DFT results

CGe$_2$O$_2$ (I$\bar{4}$m2), 2D sheet, 3-layer-thick film by PBE+D3(BJ) -> calculated band gap 1.5 eV
MoS$_2$ (molybdenum disulphide) (Cm) by GLLB-SC -> calculated band gap 1.2 eV
KO4Cl (Pnma), (001) surface, 7.3 Å film by GGA-PBE -> calculated band gap 5.9 eV; vs experiment: bulk KO4Cl (Pnma): band gap = 6.0 eV (approximate value)
BaSrTi$_2$O$_6$ (BST50) (R3m) by r²SCAN -> calculated band gap 2.6 eV; vs experiment: Ba0.5Sr0.5TiO3 (alloy, Pm-3m): optical gap = 3.05 eV (film, spin-coated at 5500 rpm on Si, annealed at 850 C, Tauc plot from reflectance)
Pt$_2$SSe$_3$ (Pm), 2D sheet, 2-layer-thick film by rev-vdW-DF2 -> calculated band gap 0.3 eV
Al$_2$In$_3$P$_5$ (11$\bar{2}$0) (R3m), slab thickness = 6.1 Å by GGA-PBEsol -> calculated band gap 0.5 eV; vs experiment: Al2In3P5 (alloy, P63mc): band gap = 2.23 eV (nanostructure, 300 K, photoluminescence)
CdTe$_3$Zn$_2$ (100) (I$\bar{4}$m2), slab thickness = 11.0 Å by r²SCAN -> calculated band gap 1.9 eV
cinnabar HgTe (P3121), (10-10) surface, 6.8 Å film by GGA-PBE -> calculated band gap 0.6 eV; vs experiment: bulk HgTe (zincblende, F-43m): band gap = 0.0 eV (298 K, zero-gap, direct)
MoSeTe (Pmn2$_1$), 2D sheet, 2-layer-thick film by r²SCAN -> calculated band gap 0.0 eV
GeN$_4$Sn$_2$ (P2$_1$/m) by SCAN -> calculated band gap 0.9 eV
GeN$_4$Si$_2$ (P2$_1$/m) by SCAN -> calculated band gap 4.1 eV
Al$_2$As$_2$In$_2$PSb (Amm2) by GGA-PBEsol -> calculated band gap 0.2 eV